Formula	Symmetry	System	Functional	Remark	Result	measured
Na₃SeO₄F	I4/mcm	-	hybrid DFT (HSE06)	-	theoretical minimum vertical band gap 5.803 eV	-
tantala	C2/m	+4.5% [001]/[010] shear strain	DFT (r2SCAN)	doubtful: it relaxed to a cell whose proportions differ from the given one's by over 8%	theoretical minimum vertical band gap 3.720 eV	unstrained Ta2O5 (Amm2): band gap 4.0 eV (powder, diffuse reflectance)
lead zinc telluride PbZn₆Te₇	R3m	with the lattice vectors of CdZn₆Te₇	DFT (r2SCAN)	-	theoretical minimum vertical band gap 1.288 eV	-
sulphur dioxide	Aea2	at 2 GPa	DD-r2SCANH	-	theoretical minimum vertical band gap 7.126 eV	-
β-bismuth monoiodide	-	-	DFT (LDA)	-	theoretical minimum vertical band gap 0.464 eV	band gap 0.14 eV (ARPES on cleaved)
TiSiC₂	P6₃mc	-0.75% [112̄0] uniaxial strain	DFT (r2SCAN)	-	theoretical minimum vertical band gap 1.459 eV	-
strontium calcium zinc phosphide SrCaZnP₂	Cmc2₁	(001) in-plane biaxial strain of -2%	hybrid DFT (HSE06)	-	theoretical minimum vertical band gap 1.874 eV; strain energy per atom 7.215 meV per atom; mean in-plane stress σ∥ (positive = tensile) -2.446 GPa	-
ordered Mg₀.₂₅Zn₀.₇₅S	R3m	-	GW (G0W0@r2SCAN)	-	theoretical minimum vertical band gap 3.705 eV	Mg0.25Zn0.75S (alloy, P63mc): band gap 3.95 eV (film, 300 K, optical transmission)